Computed values

At the DFT (PBE) level, Hf2FeRh5B2 (space group P4/mbm, tetragonal) shows a net moment of 0.38 μB/atom.
According to DFT-LDA, VGe2Bi (space group R3m) has a net moment of 0.31 μB/atom.
According to DFT (PBEsol), a nanosheet of CoMoS2Se2 (uniaxial ΔL/L0 = +3% along the in-plane direction orthogonal to a shortest lattice vector) has a net moment of 0.16 μB/atom.
At the DFT (PBEsol) level, Li3Co2AuO6 (space group C2/m, monoclinic) (at the lattice parameters of Li3Co2CuO6) shows a net moment of 0.11 μB/atom.
According to PBE+U, GdNiPb (space group Pnma) has a net moment of 2.40 μB/atom.
At the DFT (PBEsol) level, La2MoN2O2 (space group P-6m2, hexagonal) (pressurized to 5 GPa) (remark: doubtful) shows a net moment of 0.16 μB/atom.
According to DFT (PBE), YNiGa3 (space group Pnma, orthorhombic) has a net moment of 0.00 μB/atom.
According to r2SCAN meta-GGA, DyHf2Zr (space group Pmm2, orthorhombic) has a net moment of 1.27 μB/atom.
According to rSCAN, MnSe (space group P6_3/mmc, hexagonal) (+3.6% equibiaxial strain in (11-20)) (remark: not the ground state) has a net moment of 2.37 μB/atom.
At the DFT-LDA level, FeCo2Pt (space group Pmm2) shows a net moment of 1.52 μB/atom.
At the DFT (PBE) level, CoZnO2 (space group P3m1, trigonal) (remark: not the ground state) shows a net moment of 0.75 μB/atom.
At the DFT (PBEsol) level, EuCdZnP2 (space group P3m1, trigonal) (+1.5% equibiaxial strain in (11-20)) shows a net moment of 1.40 μB/atom.
According to RPBE, YCo2Pb2 (space group I4/mmm, tetragonal) has a net moment of 0.29 μB/atom.
According to PBE+U, Ca2MgMn2O7 (space group I4/mmm) has a net moment of 0.00 μB/atom.
At the DFT (PBEsol) level, MnCr2O4 (space group I41md) (-1.5% biaxial strain in the (100) plane) shows a net moment of 0.00 μB/atom. Experimentally, unstrained MnCr2O4 (Fd-3m) has a saturation moment per atom of 0.176 μB.
According to DFT (PBEsol), Fe2CoNi (space group P4/mmm) (-2.25% uniaxial strain along [100]) has a net moment of 1.72 μB/atom.
At the r2SCAN meta-GGA level, VCo2NiSi2 (space group Pmc2_1, orthorhombic) (+2.4% equibiaxial strain in (001)) shows a net moment of 0.51 μB/atom.
At the PW91 level, W2V2S5Se3 (space group P3m1) shows a net moment of 0.13 μB/atom.
At the PW91 level, a nanosheet of VOCl shows a net moment of 0.67 μB/atom.
According to DFT (PBE), Co3Mn (space group Pm-3m, cubic) (remark: doubtful) has a net moment of 0.05 μB/atom. In experiments on Co0.75Mn0.25 (alloy, Fm-3m), the saturation moment per atom is 0.5 μB (magnetisation).
According to r2SCAN meta-GGA, Ba4Co6MoO16 (space group Fmm2) has a net moment of 0.00 μB/atom.
According to DFT (PBEsol), Co3PbC (space group Pm-3m, cubic) has a net moment of 0.33 μB/atom.
According to DFT (PBE), YCo5 (space group P6/mmm, hexagonal) (-0.5% equibiaxial strain in (10-10)) has a net moment of 1.17 μB/atom. In experiments on unstrained YCo5 (P6/mmm), the saturation moment per atom is 1.388 μB.
At the DFT (PBE) level, CoFe (space group Pm-3m, cubic) shows a net moment of 2.31 μB/atom. Experiment gives it a saturation moment per atom of 2.4 μB (nearly complete atomic order).